First-principles data

When Hf2TiSnC4 (space group P3m1) is calculated with DFT-PBEsol (remark: doubtful), the low-frequency dielectric constant is 20.6.
When NH₄At (space group Imm2) is calculated with mBEEF, the calculated electronic band gap is 3.66 eV.
We ran DFT-PBEsol on NbVN₂ (space group Imm2) and found that its lowest q = 0 optical phonon frequency ν_opt (minus sign if imaginary) is 315.8 cm⁻¹.
When Ru₂B₃ (space group P6₃/mmc) is calculated with DFT (LDA), the enthalpy of formation is -0.35 eV atom⁻¹.
We ran DFT-r2SCAN on Cs₂NaTaSe₄ (space group I4̄2m) and found that its lowest q = 0 optical phonon frequency ν_opt (minus sign if imaginary) is 31.45 cm⁻¹, its mean clamped-ion dielectric constant is 3.923, its static refractive index n(0) averaged over directions is 1.981 and its optical birefringence (extraordinary minus ordinary) is -0.013.
When ScAgCuMg (space group F4̄3m) is calculated with DFT-HSE06, the density of states N(E) averaged over approximately EF ± 0.2 eV is 0.556 states/eV per atom, the average vF is 6.266 10⁵ m/s, the Hill shear modulus is 31.67 GPa, the VRH-averaged elastic modulus E is 83.46 GPa, the single-crystal elastic constant C11 is 101.9 GPa and the single-crystal elastic constant C12 is 63.44 GPa.
When PdAu₃ (space group I4/mmm) is calculated with OFR2, the enthalpy of formation is -0.08 eV atom⁻¹. As measured, PdAu3 (alloy, Fm-3m) has a formation enthalpy of -32 kJ/mol, or -0.082 eV/atom (298 K, direct reaction calorimetry).
When Ti₃VCN₃ (space group P4mm) is calculated with PET-MAD-S 1.6 (machine-learned potential), the Hill shear modulus is 154.2 GPa, the VRH-averaged elastic modulus E is 385.2 GPa, the single-crystal elastic constant C11 is 458.8 GPa, the single-crystal elastic constant C12 is 203.5 GPa, the single-crystal elastic constant C13 is 112.0 GPa and the single-crystal elastic constant C33 is 533.8 GPa.
We ran MACE-MPA-0 (machine-learned potential) on KLuO2 (space group P63/mmc) (+2.25% shear strain between [1-100] and [11-20]) and found that its lowest q = 0 optical phonon frequency ν_opt (minus sign if imaginary) is 38.52 cm⁻¹.
We ran MGGAC on KBi₂NbO₆ (space group C2/m) and found that its effective mass of electrons is 1.92 m_0.
When Ti₂SSeTe₂ (space group C2) (lattice parameters set to Sn₂SSeTe₂ values) is calculated with DFT-PBEsol, the calculated lowest direct bandgap is 0.347 eV.
When NaTlSeTe (space group I2₁2₁2₁) (lattice parameters set to NaInSeTe values) is calculated with DFT-r2SCAN, the lowest q = 0 optical phonon frequency ν_opt (minus sign if imaginary) is 27.16 cm⁻¹.
When Nb₄AuZnC₂ (space group P6̄m2) is calculated with TPSS, the density of states N(E) averaged over approximately EF ± 0.2 eV is 0.527 states/eV per atom.
We ran DFT-r2SCAN on B2 VRu (space group Pm-3m) (-3% biaxial strain in the (111) plane) and found that its a-axis length is 2.960 Å, its mass density is 9.754 g/cc, its average nearest-neighbor distance is 2.527 Å, its minimum distance from V to its nearest neighbors is 2.527 Å, its first-shell V bond distance (max.) is 2.671 Å and its lattice strain Δd/d0 of the (111) planes is 3.280 %. Experiment gives unstrained VRu (Pm-3m) a = 3 Å (diffraction).
We ran SevenNet-0 (machine-learned potential) on In₅P₂As₃ (space group C2) and found that its enthalpy of formation is -0.22 eV atom⁻¹.
When TaNbCrRu (space group P4mm) is calculated with DFT-HSE06 (remark: without LO-TO splitting), the top zone-centre optical mode is 316 cm⁻¹.
We ran HISS on Ta₆W₄CuRh (space group I4/mmm) and found that its density of states N(E) averaged over approximately EF ± 0.4 eV is 0.526 states/eV per atom and its energy relative to the composition-weighted average of Ta₃W₂Cu and Ta₃W₂Rh in their P4/mmm forms is -11.07 meV/atom.
When MgInGa₄S₈ (space group F4̄3m) (uniaxial strain ∥ [111]: -3%) is calculated with DFT-PBEsol (remark: without LO-TO splitting), the top zone-centre optical mode is 381 cm⁻¹.
We ran DFT-PBEsol on Cu₂GeTe₃ (space group Imm2) (uniaxial strain ∥ [001]: -1.5%) and found that its density of states N(E) averaged over approximately EF ± 0.2 eV is 0.182 states/eV per atom, its E_strain is 0.709 meV/atom and its axial stress under uniaxial loading (tensile positive) is -0.549 GPa.
When Sc₄Ru (space group I4/m) is calculated with DFT-r2SCAN, the volume per atom is 21.7 Å3/atom.
When PbMg₂CdZn₂Se₆ (space group Cm) is calculated with DFT-HSE06, the volume per atom is 26.6 Å3/atom.
We ran DFT (LDA) on SrMnCoP₂ (space group I4̄m2) and found that its calculated electronic band gap is 0.00 eV.
When BaLaTi2O5 (space group P4/mmm) is calculated with MS1, the calculated electronic band gap is 0.00 eV.
When Ag₅Al (space group P4/mmm) (uniaxial strain ∥ [100]: +1.5%) is calculated with DFT (LDA), the volume per atom is 15.9 Å3/atom.